## Sr4PbSe5 in I4/m
r2SCAN shifted to the HSE06 gap+SOC results
calculated excess of the optical onset over the energy gap: 0.00 eV
E$_{onset}$ (direct absorption, α = 10/μm): 2.26 eV
direct absorption coefficient at 589 nm: 0.00 per μm
theoretical maximum power conversion efficiency of a 0.5 μm thick solar cell from direct absorption: 17.2 %

## NiRhF6 in R-3
DFT-HSE06 results
calculated direct band gap: 2.21 eV

## NbPt9Al2 in P4/mmm
DFT-r2SCAN results
imaginary dielectric function ε$_{2}$ (interband only) at 3 eV: 21
imaginary dielectric function ε$_{2}$ (interband only) at 5 eV: 6.7

## orthorhombic Y$_{2}$ReC$_{2}$ in Pnma, no. 62
DFT-r2SCAN results
CIE L*: 70
redness (a*): 2
b* value: -2
chroma in the CIE L*a*b* colour space: 3

## orthorhombic Ca$_{4}$Pt in Cmce, no. 64
r2SCAN+rVV10 results
density of states at the Fermi level with spin-orbit coupling: 0.61 per eV per atom
E$_{coh}$ with spin-orbit coupling: 3.32 eV atom⁻¹

## hexagonal MgHf$_{2}$Cu$_{6}$ in P6/mmm, no. 191
DFT-r2SCAN results
bandwidth of hyperbolic dispersion: 0.00 eV
interband ε$_{2}$ averaged over 800–2500 nm: 54

## orthorhombic GdGa in Cmcm, no. 63
DFT-r2SCAN results
formation energy from the elements: -0.70 eV atom⁻¹

## Sc2Ir5ZnB2 in P4/mbm
DFT-r2SCAN results
formation energy from the elements: -0.85 eV atom⁻¹

## tetragonal BaAgSe$_{2}$ in P4/nmm, no. 129
r2SCAN+rVV10 results
imaginary dielectric function ε$_{2}$ (interband only) at 0.5 eV: 0.16
imaginary dielectric function ε$_{2}$ (interband only) at 0.75 eV: 0.10
imaginary dielectric function ε$_{2}$ (interband only) at 1 eV: 0.22
imaginary dielectric function ε$_{2}$ (interband only) at 1.25 eV: 0.33
imaginary dielectric function ε$_{2}$ (interband only) at 1.5 eV: 0.39
imaginary dielectric function ε$_{2}$ (interband only) at 2 eV: 0.98

## spinel magnesium manganite in I4$_{1}$/amd, no. 141
r2SCAN+U results
bandgap pressure coefficient α$_{P}$: -16.6 meV/GPa
calculated dE_g/d ln V: 2.34 eV
calculated a$_{V}$ (lowest direct gap): 2.43 eV
logarithmic volume derivative of the magnetic moment: 0.20
bulk modulus −V(∂P/∂V): 141 GPa
lab value: MgMn2O4 (tetragonal spinel, I41/amd): bulk modulus = 156 GPa (high-pressure synchrotron powder XRD)

## Cu2InSe2S in Cc
DFT-HSE06 results
calculated band-gap energy: 0.00 eV

## rhombohedral Y$_{4}$MgRuZn$_{2}$ in R$\bar{3}$m, no. 166
DFT-r2SCAN results
bulk modulus: 67 GPa

## triclinic C$_{15}$H$_{14}$N$_{4}$O in P$\bar{1}$, no. 2
r2SCAN+rVV10 results
main component V$_{zz}$ of the EFG tensor at O: 16.5 ×10²¹ V/m²
asymmetry parameter η of the O EFG tensor: 0.58
unsigned quadrupole coupling constant (QCC) of O: 10.2 MHz
highest nuclear quadrupole resonance frequency of oxygen: 2.90 MHz

## tetragonal CaAlSi in I4$_{1}$md, no. 109
DFT-r2SCAN results
imaginary dielectric function ε$_{2}$ (interband only) at 0.5 eV: 17
imaginary dielectric function ε$_{2}$ (interband only) at 0.75 eV: 9.7
imaginary dielectric function ε$_{2}$ (interband only) at 1 eV: 9.1
imaginary dielectric function ε$_{2}$ (interband only) at 1.25 eV: 13
imaginary dielectric function ε$_{2}$ (interband only) at 1.5 eV: 13
imaginary dielectric function ε$_{2}$ (interband only) at 2 eV: 12

## YMnInTe3 in P21/m
r2SCAN+rVV10 results
main component V$_{zz}$ of the EFG tensor at Y: 1.03 ×10²¹ V/m²
asymmetry parameter η of the Y EFG tensor: 0.23
main component V$_{zz}$ of the EFG tensor at Mn: 0.85 ×10²¹ V/m²
asymmetry parameter η of the Mn EFG tensor: 0.49
unsigned quadrupole coupling constant (QCC) of Mn: 6.81 MHz
highest nuclear quadrupole resonance frequency of manganese: 1.96 MHz

## Sr2Cu(HSeO3)2(SeO3)2 in P-1
DFT-r2SCAN results
conduction-band density-of-states effective mass: 13 m0
N$_{C}$ (300 K): 1.1e+21 cm^-3
separation between the lowest conduction band and the next one of the same spin: 2.07 eV
hole density-of-states effective mass: 16 m0
effective density of states for holes at room temperature: 1.6e+21 cm^-3
ΔE to next VB (same spin): 0.39 eV

## monoclinic MgMnGa$_{4}$Se$_{8}$ in C2, no. 5
r2SCAN+rVV10 results
elastic modulus c$_{46}$: 0.0 GPa

## monoclinic RbSbB$_{2}$O$_{6}$ in Cc, no. 9
DFT-r2SCAN results
electron occupation of the 2p subshell per boron atom: 1.1
B 2p-band center vs. VBM (occupied states): -4.80 eV
electron occupation of the 2p subshell per oxygen atom: 5.0
O 2p-band center vs. VBM (occupied states): -2.77 eV

## hexagonal Y$_{3}$Pd$_{3}$Ag$_{2}$ in P6$_{3}$/mcm, no. 193
DFT-r2SCAN results
bandwidth of hyperbolic dispersion: 0.00 eV
interband ε$_{2}$ averaged over 800–2500 nm: 45

## orthorhombic La$_{3}$RuPd$_{2}$ in Cmmm, no. 65
DFT-r2SCAN results
real part of the dielectric constant at a wavelength of 633 nm: -1.0
optical dielectric constant (imaginary part, 633 nm): 24

## orthorhombic CsGaO$_{2}$ in Pbca, no. 61
DFT-r2SCAN results
electron occupation of the 2p subshell per oxygen atom: 5.1
O 2p-band center vs. VBM (occupied states): -1.28 eV

## CuAg8Zn2 in C2/m
DFT-r2SCAN results
D(E$_{F}$): 0.27 per eV per atom

## orthorhombic CaCuZn$_{4}$ in Pmma, no. 51
DFT-r2SCAN results
maximum ρλ over the transport axes: 22.0 ×10⁻¹⁶ Ω m²

## perovskite sodium iron trifluoride
r2SCAN+U results
main component V$_{zz}$ of the EFG tensor at Na: -0.81 ×10²¹ V/m²
asymmetry parameter η of the Na EFG tensor: 0.93
unsigned quadrupole coupling constant (QCC) of Na: 2.03 MHz
highest nuclear quadrupole resonance frequency of sodium: 1.15 MHz
main component V$_{zz}$ of the EFG tensor at Fe: 17.8 ×10²¹ V/m²
asymmetry parameter η of the Fe EFG tensor: 0.10

## tetragonal Y$_{2}$MnIr$_{3}$P$_{4}$ in P$\bar{4}$m2, no. 115
DFT-r2SCAN results
magnetic moment: 0.00 μB/atom

## rhombohedral LaPt$_{2}$Zn in R$\bar{3}$m, no. 166
DFT-r2SCAN results
CIE L*: 77
redness (a*): 3
b* value: -3
chroma in the CIE L*a*b* colour space: 5

## shandite Co$_{3}$Sn$_{2}$S$_{2}$, Mössbauer signal from 119Sn nuclei
DFT-r2SCAN results
mean IS (vs. CaSnO$_{3}$ or SnO$_{2}$): 2.05 mm/s

## tetragonal Ca$_{2}$Rh$_{3}$PtGe$_{4}$ in P$\bar{4}$m2, no. 115
DFT-r2SCAN results
partial DOS of Ca 3d states at E$_{F}$ per eV and Ca atom: 0.42
partial DOS of Rh 4d states at E$_{F}$ per eV and Rh atom: 0.64
partial DOS of Pt 5d states at E$_{F}$ per eV and Pt atom: 0.29
partial DOS of Ge 4s states at E$_{F}$ per eV and Ge atom: 0.051
partial DOS of Ge 4p states at E$_{F}$ per eV and Ge atom: 0.51

## rhombohedral Nb$_{3}$Mo$_{3}$Si$_{2}$ in R32, no. 155
DFT-r2SCAN results
modulus of elasticity in shear: 124 GPa
Young's modulus (Y): 315 GPa
Poisson's ratio (μ): 0.27
ρ: 8.34 g/cc
bulk modulus −V(∂P/∂V): 227 GPa
universal anisotropy factor A$_{U}$: 0.08

## tetragonal ScIrPt$_{2}$ in P4/mmm, no. 123
DFT-r2SCAN results
elastic modulus c$_{11}$: 357 GPa
elastic modulus c$_{12}$: 174 GPa
elastic modulus c$_{13}$: 172 GPa
elastic modulus c$_{33}$: 370 GPa
elastic modulus c$_{44}$: 158 GPa
elastic modulus c$_{66}$: 149 GPa

## rhombohedral K$_{4}$Dy$_{3}$PuS$_{8}$ in R$\bar{3}$m, no. 166
r2SCAN+rVV10 results
average electron effective mass: 8.90 m0

## Li2HfI6 in R-3
DFT-HSE06 results
calculated direct band gap: 3.09 eV
calculated E$_{g}$^SOC: 2.60 eV
calculated min. direct gap (incl. SOC): 2.68 eV